DFT results

Formula  Space group  System  Method  Remark  Result  experiment
3R-MoS2  R3m  I substituting for S (site 2 of 2), 1 in 32  DD-RSH-CAM  doubtful  computed largest energy gap near the Fermi level 0.673 eV; computed HOMO-LUMO energy gap ΔEHL 0.673 eV  -
ordered In₀.₂Ga₀.₈N  Imm2  -  HSE06 hybrid DFT  -  computed largest energy gap near the Fermi level 2.187 eV; computed HOMO-LUMO energy gap ΔEHL 2.187 eV  In0.2Ga0.8N (alloy, P63mc): band gap 2.58 eV (film, 51 nm, band-edge photoluminescence peak)
Sn₂HfSe₆  R-3  -  r2SCAN+rVV10  -  computed largest energy gap near the Fermi level 0.410 eV; computed HOMO-LUMO energy gap ΔEHL 0.410 eV  -
KTe₃O₆F  R-3  -  BEEF-vdW  -  computed largest energy gap near the Fermi level 3.345 eV; computed HOMO-LUMO energy gap ΔEHL 3.345 eV  -
ordered Mg₀.₂₅Cd₀.₂₅Hg₀.₅Te  R3m  -  HISS+SOC  -  computed largest energy gap near the Fermi level 0.740 eV; computed HOMO-LUMO energy gap ΔEHL 0.740 eV  -
PbB₂O₃F₂  P31m  neutral O vacancy (VO), 24-atom cell  r2SCAN+rVV10  -  computed largest energy gap near the Fermi level 3.544 eV; computed HOMO-LUMO energy gap ΔEHL 3.544 eV  -
CdAs₂  I4₁22  -  AM05  -  computed largest energy gap near the Fermi level 0.401 eV; computed HOMO-LUMO energy gap ΔEHL 0.401 eV  band gap 1.0 eV (approximate value, crystalline)
YC₃O₆H₃  R3m  O-site N (NO) (2-fold site), 1 in 12  HSE12  -  computed largest energy gap near the Fermi level 3.988 eV; computed HOMO-LUMO energy gap ΔEHL 3.988 eV; total magnetization of the cell 1 μ_B; maximum site-projected spin moment 0.444 μ_B  -
Ca₂NCl  P6₃/mmc  -  HSE06 hybrid DFT  -  computed largest energy gap near the Fermi level 3.636 eV; computed HOMO-LUMO energy gap ΔEHL 3.636 eV  -
Bi2Ge3O9  P63/m  Ir substituting for Bi, 1 in 4  r2SCAN meta-GGA  -  computed largest energy gap near the Fermi level 1.925 eV; computed HOMO-LUMO energy gap ΔEHL 1.925 eV  -
anti-ReO3 Cu₃N  -  Cu-site Ag (AgCu), 1 in 24  r2SCAN meta-GGA  -  computed largest energy gap near the Fermi level 0.252 eV; computed HOMO-LUMO energy gap ΔEHL 0.252 eV  undoped Cu3N (Pm-3m): band gap 1.75 eV
Sn₄ZrHf₂Au₄  I-42m  -  HSE06 hybrid DFT  -  computed largest energy gap near the Fermi level 0.613 eV; computed HOMO-LUMO energy gap ΔEHL 0.613 eV  -
chalcopyrite MgSiAs2  I-42d  Co substituting for Si, 1 in 10  r2SCAN+rVV10  -  computed largest energy gap near the Fermi level 0.210 eV; computed HOMO-LUMO energy gap ΔEHL 0.000 eV  undoped MgSiAs2 (I-42d): band gap 1.83 eV
WMo3S2Se6  Pm  V substituting for Mo (site 2 of 3), 1 in 6  r2SCAN+rVV10  doubtful: the moment doesn't fit the electron count, so bands are partly filled on this k-mesh  computed largest energy gap near the Fermi level 0.632 eV; computed HOMO-LUMO energy gap ΔEHL 0.000 eV  -
PtHf₂Se₄Te₂  -  two-dimensional (2D) nanosheet  HISS  -  computed largest energy gap near the Fermi level 1.129 eV; computed HOMO-LUMO energy gap ΔEHL 1.129 eV  -
Pb₂Na₂S₃  P-1  Pb-site Sb (SbPb), 1 in 10  BLYP  -  computed largest energy gap near the Fermi level 1.154 eV; computed HOMO-LUMO energy gap ΔEHL 0.000 eV  -